Computed values

We ran r2SCAN+rVV10 on AgBe2InTe4 in I-42m, tetragonal and found that its mean atomic volume is 27.5 Å³ per atom.
When Li2MgTl in Fm-3m is calculated with DFT (r2SCAN), the mean atomic volume is 18.8 Å³ per atom. In the lab, Li2MgTl (Fm-3m) shows a volume of 19.68 Å³/atom (diffraction).
When B<sub>2</sub>LuRu in No. 62 is calculated with DFT (r2SCAN), the mean atomic volume is 11.9 Å³ per atom. In the lab, B2LuRu (Pnma) shows a volume of 11.93 Å³/atom (diffraction).
When BeBiCl<sub>5</sub> in No. 14 is calculated with r2SCAN+rVV10, the mean atomic volume is 25.1 Å³ per atom.